| crystal | space group | method | volume [Å³ per atom] | measured |
|---|---|---|---|---|
| Ca5Y3S8 | R-3m | r²SCAN | 22.1 | - |
| Fe4SbZr | F-43m, no. 216 | r²SCAN | 14.8 | - |
| AgAl4Ge3La2 | P-4m2, no. 115 | r²SCAN | 20.8 | - |
| BiO4Ru | Pc, no. 7 | r²SCAN | 12.6 | - |
| CdI6Rb2Sr | R-3, no. 148 | r2SCAN+rVV10 | 43.9 | - |
| BiF4 | I41/amd, no. 141 | r²SCAN | 14.2 | - |
| Al2MoZn | I-4m2, no. 119 | r²SCAN | 14.5 | - |
| Cr2O3 | R-3, no. 148 | r2SCAN+U | 10.3 | Cr2O3 (R-3c): volume 9.64 Å³/atom (diffraction) |
| BO3Pu | P21/m, no. 11 | r²SCAN | 12.2 | - |
| Al4Ga2La3 | C2/m, no. 12 | r²SCAN | 25.1 | - |
| C14H14CoO7 | C2/c | r2SCAN+rVV10 | 9.0 | - |
| PdAu2 | I4/mmm | r²SCAN | 16.6 | - |
| Co3Ga2La | P6/mmm, no. 191 | r²SCAN | 15.5 | - |
| B6Co2Pr5 | R-3m, no. 166 | r²SCAN | 16.7 | volume 16.35 Å³/atom (diffraction) |
| ClFrH2 | Pmmn, no. 59 | r2SCAN+rVV10 | 24.6 | - |
| Cl6KRb2U | C2/m, no. 12 | r2SCAN+U | 35.2 | - |
| AlCuLa | P21/c, no. 14 | r²SCAN | 22.0 | - |
| AgF6LaZn | P42nm, no. 102 | r²SCAN | 16.0 | - |
| Cl4PuSr | C2/c, no. 15 | r2SCAN+rVV10 | 26.6 | - |
| Rh5PtAl6 | Cmmm | r²SCAN | 13.4 | - |
| Cl8Mn2NaRb3 | P-3m1, no. 164 | r2SCAN+U+rVV10 | 29.6 | - |
| Ag2PuSe4Tl2 | C2/m, no. 12 | r2SCAN+rVV10 | 26.1 | - |
| In2Sr2Zn | C2/m, no. 12 | r²SCAN | 30.4 | - |
| Al6Ca4O12Po | I-43m, no. 217 | r²SCAN | 16.9 | - |